Computed values

r2SCAN run on MgCuAl [Cmcm] finished: volume = 15.5 Å³/atom
r2SCAN run on SrSc2S4 [Pnma] finished: volume = 21.7 Å³/atom; vs experiment: volume = 21.44 Å³/atom (diffraction)
r2SCAN+rVV10 run on Bi2ThB2O8 [R-3m] finished: volume = 11.0 Å³/atom
r2SCAN+rVV10 run on KSbTe2 [Fd-3m] finished: volume = 34.8 Å³/atom
r2SCANh run on La3Ga [Pm-3m] finished: volume = 30.4 Å³/atom
r2SCAN run on ZrMnAs [P-62m] finished: volume = 16.7 Å³/atom
r2SCAN run on AgCu2TaS4 [P-42m] finished: volume = 22.9 Å³/atom
r2SCAN+rVV10 run on NaSn2N3 [Cmc21] finished: volume = 15.5 Å³/atom
r2SCAN run on PaP2S6 [R-3] finished: volume = 24.2 Å³/atom
PBEsol run on CaCN2 [P63/mmc] finished: volume = 14.3 Å³/atom; vs experiment: CaCN2 (R-3m): volume = 14.54 Å³/atom (diffraction)
r2SCAN run on ThPd2Ge2 [P4/nmm] finished: volume = 19.0 Å³/atom
r2SCAN run on NaTi3N4 [R-3m] finished: volume = 10.4 Å³/atom
PBEsol run on Ti3InB [Pm-3m] finished: volume = 15.7 Å³/atom
r2SCAN+rVV10 run on Sn2SeBr2 [Pmn21] finished: volume = 31.0 Å³/atom
HSE06 run on CaZn2O3 [R3m] finished: volume = 12.8 Å³/atom
r2SCAN run on Rb4ZnO3 [P63/mmc] finished: volume = 27.1 Å³/atom